Formula	Symmetry	Case	Theory	Volume [Å³ per atom]	measured
tantalum oxide (Ta₂O₅)	Cmmm	pressure: 5 GPa	DFT-PBEsol	14	Ta2O5 (Pmmm) at ambient pressure: volume = 12.73 Å³/atom (diffraction)
beta-SrCN2	R-3m	-	optB88-vdW	17	volume = 17.12 Å³/atom (293 K, diffraction)
Si	Ia3̄	pressure: 4.5 GPa	EDIP (force field)	18	Si (Ia-3) at ambient pressure: volume = 18.26 Å³/atom (diffraction)
KSbS₂	R3̄m	-	PET-MAD-S 1.6+D3(BJ) (machine-learned potential)	26	-